Simulation summary

GGA-PBE gives yttrium osmium boride (YOs2B2) (space group Fddd) a magnetic moment of 0.00 μB per atom. In the lab, MnPtSi (Pnma) shows a saturation moment per atom of 0.9667 μB (powder, in a saturating field, 1.8 K, SQUID magnetometry). GGA-PBE predicts that manganese platinum silicide (MnPtSi) (space group Pnma) has a largest atomic moment of 3.08 μB, a magnetisation of 0.83 T, a size of the spin polarisation at Fermi level of 16 % and a lead of parallel spins over the best other order of 111 meV per magnetic atom. r²SCAN predicts that intermetallic Fe6InGaSn2 (space group R3m) has a magnetic moment of 1.44 μB per atom. DD-r2SCANH with spin-orbit coupling predicts that Y(OH)2Cl (space group P2_1/m) has an excess of the least direct gap over the band gap by DD-r2SCANH of 0.00 eV. r2SCAN+U predicts that rubidium lithium manganese oxide (RbLiMnO3) (space group Cmcm) has a volume of 12.5 Å³ per atom. PBEsol+DMFT at 600 K with a fixed double counting, paramagnetic gives MnRuAs (space group P-62m) a paramagnet's gap by DMFT of 0.0 eV, a largest instantaneous local moment along one axis by DMFT of 3.72 μB and a paramagnet's largest lasting local moment along one axis by DMFT of 3.6 μB. r2SCANh predicts that Na2LiSb (space group P63/mmc) has a formation energy of -0.66 eV per atom. r²SCAN predicts that Mg3PtO5 (space group C2/m) has a volume of 10.7 Å³ per atom. r²SCAN predicts that intermetallic MgIr2 (space group Fd-3m) has a density of 13.84 g/cm³, an energy above competing phases of 111 meV/atom, a cohesive energy of 5.54 eV/atom and a states at Fermi level of 0.49 per eV per atom. r2SCAN+rVV10 predicts that rubidium gold hafnium telluride (RbAuHfTe3) (space group P-1) has a density of 7.46 g/cm³, an energy above competing phases of -15 meV/atom and a cohesive energy of 4.02 eV/atom. In experiments on Ag2O (cubic, Pn-3m), the formation enthalpy is -0.104 eV/atom (298 K). GGA-PBE gives silver oxide (space group I4_1/amd) a formation energy of -0.02 eV per atom. r²SCAN predicts that strontium rhodium hydride (SrRh2H7) (space group I4/mmm) (non-spin-polarized) has a density of 4.92 g/cm³, a cohesive energy of 3.09 eV/atom and a states at Fermi level of 0.14 per eV per atom. r²SCAN predicts that barium gadolinium thorium oxide (BaGd2Th2O8) (space group R-3m) has a density of 8.60 g/cm³, an energy above competing phases of 55 meV/atom and a cohesive energy of 7.19 eV/atom. r²SCAN predicts that BaFeAs2 (space group P21/m) has a largest atomic moment of 2.96 μB, a magnetisation of 0.00 T, a size of the spin polarisation at Fermi level of 0.0 % and a lead of parallel spins over the best other order of -310 meV per magnetic atom. r²SCAN predicts that W9O25Cl4 (space group Amm2) has a density of 5.99 g/cm³, an energy above competing phases of 5 meV/atom and a cohesive energy of 6.06 eV/atom. GGA-PBE gives erbium aluminum oxide (ErAl3O6) (space group C2/c) a volume of 10.8 Å³ per atom. r2SCAN+D4 gives (H2O2)(Cl2)2 (space group C2) a density of 2.08 g/cm³. GGA-PBE predicts that cerium tantalum boride (CeTa2B6) (space group Immm) (non-spin-polarized) has a formation energy of -0.59 eV per atom. r²SCAN predicts that intermetallic BaPt2Ga2 (space group I4/mmm) (non-spin-polarized) has a density of 10.20 g/cm³, a cohesive energy of 4.64 eV/atom and a states at Fermi level of 0.48 per eV per atom. Experiment gives CaO2 (I4/mmm) a density of 3.23 g/cm³. r²SCAN gives calcium peroxide (space group C2/c) a density of 3.24 g/cm³, an energy above competing phases of -5 meV/atom and a cohesive energy of 4.75 eV/atom. r²SCAN gives rubidium magnesium fluoride (Rb2MgF4) (space group Fddd) a density of 3.06 g/cm³ and a cohesive energy of 4.20 eV/atom. r2SCAN linear response, Monte Carlo gives strontium chromium ruthenium oxide (Sr2CrRuO6) (space group R-3) (transition: Curie) a Curie temperature by linear response of 568 K. r2SCAN+rVV10 predicts that germanium telluride (space group Cmc2_1) has a magnetic moment of 0.00 μB per atom. HSE06 gives B2 potassium fluoride a magnetic moment of 0.00 μB per atom. GGA-PBE predicts that EuCo2P2 (space group I4/mmm) has a shear modulus of 46.1 GPa and a Young's modulus of 118 GPa. GGA-PBE gives magnesium zinc phosphide (MgZn2P2) (space group P-3m1) a magnetic moment of 0.00 μB per atom. r²SCAN predicts that strontium aluminum uranium oxide (SrAl2UO6) (space group Pmn2_1) has a volume of 10.6 Å³ per atom. HSE06 gives SrCuScTe2Se (space group Cmcm) a calculated band gap of 1.09 eV. When BaH2 (Pnma) is measured, the density is 4.16 g/cm³ (orthorhombic, 298 K). r²SCAN gives cotunnite-type barium hydride a density of 4.17 g/cm³, an energy above competing phases of -225 meV/atom and a cohesive energy of 2.87 eV/atom. r2SCAN+rVV10 predicts that Bi2C40(CO3)3 (space group R3) has a density of 3.44 g/cm³ and a states at Fermi level of 0.01 per eV per atom. r2SCAN+U+rVV10 predicts that rubidium iron chloride (Rb2FeCl5) (space group Cm) has a magnetic moment of 0.00 μB per atom. HSE06 gives Mg4TiSi3O12 (space group P1) a calculated least direct gap of 6.32 eV and a density of 3.21 g/cm³.